Simulation summary

When HfRu2B2 in No. 139 is calculated with r2SCAN+rVV10, the volume is 11.9 Å³ per atom.
We ran r²SCAN on Cs2KH6N3 in No. 8 and found that its volume is 17.2 Å³ per atom.
When TaRhRu in No. 194 is calculated with MS-PBEl, the volume is 15.0 Å³ per atom.
We ran r²SCAN on NbC (niobium carbide) in No. 189 and found that its volume is 12.2 Å³ per atom. As measured, NbC (Fm-3m) has a volume of 11.16 Å³/atom (diffraction).
We ran PET-OMat-S+D3(BJ) (machine-learned potential) on HfZr2Se3S3 in No. 1 and found that its volume is 23.2 Å³ per atom.
We ran GGA-PBEsol on ordered Cd0.75Hg0.25TlCl in No. 121 (+2.4% biaxial strain parallel to (001)) and found that its volume is 28.5 Å³ per atom.
When RuNiAgAl2 in No. 107 (+0.75% biaxial strain parallel to (001)) is calculated with GGA-PBEsol, the volume is 13.5 Å³ per atom.
When Li2LuBiTe4 in No. 10 is calculated with GGA-PBEsol, the volume is 27.7 Å³ per atom.
When CdHgZn5Se7 in R3m is calculated with CAM-B3LYP, the volume is 24.9 Å³ per atom.
When SiO2 (silica) in No. 14 (-0.75% biaxial strain parallel to (100)) is calculated with GGA-PBEsol, the volume is 14.7 Å³ per atom. As measured, unstrained SiO2 (P3221) has a volume of 12.54 Å³/atom (diffraction).
We ran PBEsol0+SOC on ordered In0.6Ga0.4P0.6Sb0.4 in No. 160 (+3% uniaxial strain parallel to [1-100]) and found that its volume is 26.5 Å³ per atom.
We ran r²SCAN on K5AuI2Br2 in No. 8 and found that its volume is 39.7 Å³ per atom.
When MoAuAl in No. 107 is calculated with WC, the volume is 15.7 Å³ per atom.
When NiAs-type aluminum phosphide is calculated with HSE, the volume is 15.9 Å³ per atom.
We ran HSE on Ba4NiPt in No. 10 and found that its volume is 45.2 Å³ per atom.
When Mn3HgSe2Te2 in No. 156 is calculated with GGA-PBEsol (remark: not the ground state), the volume is 28.2 Å³ per atom.